First-principles data

Compound; Space group; Case; Theory; Cell volume per atom [Å³ per atom]; expt.
Li4BeTeBr4; P3m1; -; r²SCAN; 24.4; -
Sr2Sb2O3Se2; C2, no. 5; -; r²SCAN; 22.2; -
GdOBr; P4/nmm; -; r²SCAN+rVV10; 20.4; -
AlKCs2As2; Immm, no. 71; -; r²SCAN+rVV10; 39.5; -
MgCoAl2; P42/mnm; -; PBE; 16.3; -
HfCrScO5; Cc, no. 9; -; PBE; 11.7; -
lead selenide; I4_1/a, no. 88; -; PBE; 31.8; PbSe (Fm-3m): volume 28.71 Å³/atom (diffraction)
LaEuO2I2; P4mm; -; r²SCAN; 26.8; -
LaHSe; P6_3/mmc, no. 194; -; r²SCAN+rVV10; 19.6; -
Sr2NiTaO6; I4/m; -; r²SCAN+U; 12.1; -
Nb3Zr; Fm-3m, no. 225; -; PBE; 19.1; -
Bi3In4Hg2; R-3m, no. 166; -; r²SCAN; 28.5; -
Bi8Ni8SI; P4, no. 75; -; PBE; 23.4; volume 22.27 Å³/atom (293 K, diffraction)
Al4O5Cl2; Immm, no. 71; -; HSE06+D3; 11.7; -
NiLaP; P-6m2, no. 187; -; r²SCAN; 19.2; -
KInSn2; P212121; -; r²SCAN; 32.0; -
ZrBrCl; P6_3mc, no. 186; -; r²SCAN+rVV10; 23.1; -
Zn4ZrLi3; I-42d, no. 122; -; r²SCAN; 15.0; -
AlNi4Si; Pmn2_1, no. 31; -; r²SCAN; 10.9; -
CoWCl5; C2/m; -; r²SCAN+U; 24.4; -
LiK2As3Te3O18; P3, no. 143; -; r²SCAN+rVV10; 14.0; -
NaMoSe2; P-1; no spin; r²SCAN; 19.8; -
In8PtZr2; P4/mmm, no. 123; -; r²SCAN; 22.3; -
CdLi6S4; P-42m, no. 111; -; r²SCANh; 17.4; -